DFT results

According to DFT-PBEsol, HfSi2O6 (#21) (-1.6% biaxial strain in the (100) plane) has a volume per atom of 16.7 Å³/atom.
At the DFT-r2SCAN level, L10 CoNi (#123) (at 15 GPa) shows a theoretical band-gap energy of 0.00 eV.
According to EAM (force field), NiTa2 (Fm-3m) has a frequency of the lowest Γ-point optical mode (negative values denote imaginary frequencies) of 132.8 cm^-1.
At the PET-OMAD-S+D3(BJ) (machine-learned potential) level, Sb4S3Se3 (#6) shows a ΔEf of -0.33 eV per atom.
At the SevenNet-l3i5 (machine-learned potential) level, SnSi2Ge3 (P3m1) shows a ΔEf of 0.05 eV per atom.
According to PET-OMat-S (machine-learned potential), CuCoNi2 (#187) has a frequency of the lowest Γ-point optical mode (negative values denote imaginary frequencies) of 87.27 cm^-1.
According to DFT-PBE, PrCuMnBi2 (#129) has a ΔEf of -0.11 eV per atom.
According to DFT-PBE, BaSiN2 (Cmce) (+2% uniaxial strain along [010]) has a longest N bond length in the first coordination shell of 1.797 Å and a mean lateral strain ε_lat of -0.395 %.
According to DFT-PBEsol, a sheet of ScSbSeTe2 (+4% biaxial strain in its plane) has a frequency of the lowest Γ-point optical mode (negative values denote imaginary frequencies) of 50.42 cm^-1.
At the DFT-PBE level, Mn6InSb (#187) (spins alternating (0001) planes) shows an electronic DOS in a window of about ±0.2 eV centered on the Fermi energy of 0.724 states/eV per atom, a spin polarization near the Fermi level of -23.65 %, a maximum atom-resolved spin moment of 2.091 μ_B and an energy referenced to the solution from a ferromagnetic initial guess of -49.79 meV per Mn atom.
At the DFT (LDA) level, In5P2As3 (#44) (remark: doubtful: it includes the strain energy of another functional's geometry) shows a ΔEf of -0.20 eV per atom.
According to PET-OMat-S (machine-learned potential), CsK (#221) (-2% biaxial strain in the (001) plane) has a volume per atom of 93.5 Å³/atom.
At the MACE-MPA-0+D3(BJ) (machine-learned potential) level, cassiterite (SnO2) (at 8 GPa) shows a GH of 71.60 GPa, a Young's modulus (Voigt–Reuss–Hill average) of 194.6 GPa, a single-crystal elastic constant C11 of 254.6 GPa, a single-crystal elastic constant C12 of 229.5 GPa, a single-crystal elastic constant C13 of 177.4 GPa and a single-crystal elastic constant C33 of 413.5 GPa. Experiment gives SnO2 (P42/mnm) at ambient pressure a Young's modulus of 233 GPa, a C12 of 177.2 GPa (single crystal) and a C33 of 449.6 GPa (single crystal). Experiment gives SnO2 (cassiterite (rutile structure), P42/mnm) at ambient pressure a C11 of 261.7 GPa (298 K) and a C13 of 155.5 GPa (298 K). Experiment gives SnO2 (rutile, P42/mnm) at ambient pressure a shear modulus of 101.8 GPa.
According to MACE-MPA-0 (machine-learned potential), MgAl2N2 (R-3m) has a GH of 73.95 GPa, a Young's modulus (Voigt–Reuss–Hill average) of 191.7 GPa, a single-crystal elastic constant C11 of 306.0 GPa, a single-crystal elastic constant C12 of 87.68 GPa, a single-crystal elastic constant C13 of 59.88 GPa and a single-crystal elastic constant C33 of 388.9 GPa.
At the rev-vdW-DF2 level, PbSiBi2 (#160) shows a ΔEf of 0.34 eV per atom.
According to WC, LuMn2Si2 (I4/mmm) has an electronic DOS in a window of about ±0.2 eV centered on the Fermi energy of 0.569 states/eV per atom, a spin polarization near the Fermi level of -4.93 % and a maximum atom-resolved spin moment of 1.883 μ_B.